compound & symmetry & case & theory & remark & highest optical phonon frequency at Γ [cm-1] & experiment \\
\hline
LaAuN & P4/nmm & - & HSE & without LO-TO splitting & 450 & - \\
2H-NbS$_{2}$ & P6$_{3}$/mmc, #194 & shear strain of +6.75% between the [1-100] and [0001] directions & GFN1-xTB (tight binding) & without LO-TO splitting & 358 & unstrained NbS2 (3-layer polytype, R3m): highest zone-centre phonon = 450 cm⁻¹ (Raman spectroscopy) \\
HfRuVSi2 & I-4m2 & - & MACE-MPA-0 (machine-learned potential) & without LO-TO splitting & 483 & - \\
HgCd$_{2}$Mg$_{2}$Te$_{5}$ & R3m, #160 & -3.6% isotropic strain within the (0001) plane & r²SCAN & without LO-TO splitting & 288 & - \\
PbMgSSe & P4/mmm, #123 & - & r²SCAN & without LO-TO splitting & 188 & - \\
Cu$_{4}$BaAs$_{2}$ & R-3m, #166 & - & r²SCAN & without LO-TO splitting & 201 & - \\
In$_{2}$Pt$_{6}$N & Fm-3m, #225 & - & HISS & without LO-TO splitting & 392 & - \\
K5H4Br & Immm & on the lattice of K5H4Cl & r²SCAN & without LO-TO splitting & 746 & - \\
SnGe$_{7}$C$_{4}$ & P3m1, #156 & - & r²SCAN & without LO-TO splitting & 674 & - \\
Bi$_{2}$BaO$_{4}$ & R-3m, #166 & - & SevenNet-0+D3(BJ) (machine-learned potential) & without LO-TO splitting & 657 & - \\
Ta$_{5}$TiC$_{3}$ & R3, #146 & - & SevenNet-0 (machine-learned potential) & without LO-TO splitting & 625 & - \\
PdF$_{3}$ & R-3c, #167 & - & MACE-MPA-0 (machine-learned potential) & without LO-TO splitting & 429 & - \\
Sn$_{5}$Mg & P-62m, #189 & under uniaxial strain of +2.25% in the [0001] direction & HSE & without LO-TO splitting & 149 & - \\
PtCu3Ag2 & P-3m1 & on the lattice of NiCu3Ag2 & r²SCAN & without LO-TO splitting & 254 & - \\
RhLi$_{2}$Sb & F-43m, #216 & - & SevenNet-0 (machine-learned potential) & without LO-TO splitting & 346 & - \\
In3Al2Sb5 & I-4m2 & - & GGA-PBEsol & without LO-TO splitting & 312 & - \\